First-principles data

At the WC level, WSSe (space group P-3m1) shows an electron band mass of 0.49 m₀.
According to MACE-MPA-0 (machine-learned potential), a neutral Sc interstitial in CdScInO4 (space group R3m) (28-atom cell, from the pure elements) has a formation enthalpy of -2.22 eV.
According to r2SCAN meta-GGA, Ga2InN6ScY2 (space group Cm) has a V/N of 12.3 Å3/atom.
At the r2SCAN meta-GGA level, a 2D form of BrCl3N4Zr4 (remark: doubtful) shows a valence band maximum below the vacuum level of 6.81 eV.
At the DFT (PBEsol) level, zinc-blende GeSi shows a calculated density of 3.936 g cm⁻³, an average nearest-neighbour interatomic distance of 2.399 angstrom, an average distance d_avg from Si to the 4 nearest atoms of 2.399 angstrom and an average distance d_avg from Ge to the 4 nearest atoms of 2.399 angstrom.
At the LAK level, Hf6O16SnZr (space group Amm2) (remark: doubtful: it includes the strain energy of another functional's geometry) shows a mixing energy relative to Hf3ZrO8 and Hf3SnO8 in the I-42m structure of 2.299 meV/atom.
According to WC, FeMn2SSe2 (space group P3m1) has a N(E) within ~0.4 eV of EF of 0.742 states/eV per atom, a spin polarisation near the Fermi level of -15.87 % and a maximum spin magnetic moment on a single atom of 4.194 μB.
At the MACE-MPA-0 (machine-learned potential) level, the (100) surface of GeO4V (space group Cmmm) (12.7 Å film) shows a γ_surf of 0.67 J m-2.
According to DFT (PBE), Ga2ScZr (space group Pmmm) has a calculated band gap Eg of 0.00 eV.
At the DFT (PBE) level, the (110) surface of Ni2MnIn (space group Fm-3m) (8.4 Å film) shows a net spin moment of 1.09 μB per atom.
At the DFT (PBE) level, the (100) surface of Al4CuPt (space group I422) (12.3 Å film) shows an average nearest-neighbour interatomic distance of 2.531 angstrom, a slab thickness between the outermost nuclei of 10.76 angstrom and a shortest interatomic distance of 2.478 angstrom.
At the PET-OMat-S+D3(BJ) (machine-learned potential) level, a 2D form of GeSSe (space group P3m1) (3 layers) shows a cleaving energy of 0.34 J m-2.
At the PET-OMat-S (machine-learned potential) level, ZrMoSi (space group Fmmm) shows a minimum optical phonon frequency ω_min at the Γ point (imaginary modes negative) of 127.6 cm^-1.
At the MACE-MPA-0 (machine-learned potential) level, AsK4PZn (space group R3m) (remark: without LO-TO splitting) shows a highest-frequency Γ mode without LO–TO splitting of 381 cm^-1.
According to DFT (PBE), ε-titanium hydride has a N(E) within ~0.2 eV of EF of 0.375 states/eV per atom.
According to PBE+D3(BJ), a 2D form of MoS4W (space group C2/m) (2 layers) has an E_vac − E_CBM of 4.09 eV.
According to PBE+D3(BJ), copper (space group Fm-3m) has a V/N of 11.4 Å3/atom. In experiments on Cu (Fm-3m), the volume is 11.60 Å³/atom (diffraction).
At the DFT (PBEsol) level, a 2D form of O4Sn3Zn (space group Pmm2) (2 layers) shows a calculated band gap Eg of 1.10 eV.
At the DFT (PBEsol) level, C2CrMo3N2 (space group P-6m2) shows a unit-cell parameter a of 2.824 angstrom and a c of 11.04 angstrom.
At the AM05 level, Cu2AgTeS3Cl (space group Cm) (remark: doubtful) shows an electron band mass of 0.40 m₀.
At the PBE+D3(BJ) level, SSe3SnTi (space group Cm) shows an average interlayer spacing of 5.864 angstrom.
At the DFT-LDA level, the (11-20) surface of HgZnSSe (space group R3m) (8.3 Å film) shows a γ_surf of 0.49 J m-2.
At the DFT-LDA level, the (100) surface of CoNiB2 (space group Pmn21) (4.5 Å film) shows a N(E) within ~0.2 eV of EF of 0.639 states/eV per atom.
According to HSE06 hybrid DFT, a sheet of InGaS2 (remark: doubtful) has a valence band maximum below the vacuum level of 7.09 eV.
At the DFT (PBE) level, a (100) film of TiO2 (about 9 Å thick, with Se for the outermost O) shows a calculated band gap Eg of 0.00 eV.
According to DFT (PBEsol), the (100) surface of IrNiSi2 (space group Pmn21) (3.4 Å film) has a γ_surf of 2.11 J m-2.
According to PET-OMAD-S (machine-learned potential), cubic indium phosphide (space group F-43m) has a V/N of 25.4 Å3/atom. Experimentally, it has a volume of 25.27 Å³/atom (diffraction).
According to PBE+D4, Ag3CsS2 (space group C2/m) (remark: doubtful: it includes the strain energy of another functional's geometry) has an E_f of -0.43 eV per atom.
According to DFT-LDA, the point defect P_O in rutile tin dioxide (1 in 16) has a calculated ε(lowest unoccupied) − ε(highest occupied) of 0.000 eV.
According to HSE06@PBE, the (100) surface of Cd2SSe (space group Pmn21) (4.2 Å film) has a valence band maximum below the vacuum level of 6.56 eV.
At the HSE06@PBE level, the (010) surface of CdCl4Na2 (space group Pbam) (11.8 Å film) shows a calculated band gap Eg of 5.23 eV.
According to DFT (PBE), the (111) surface of cesium tin(IV) iodide (space group Fm-3m) (13.9 Å film) has a γ_surf of 0.04 J m-2.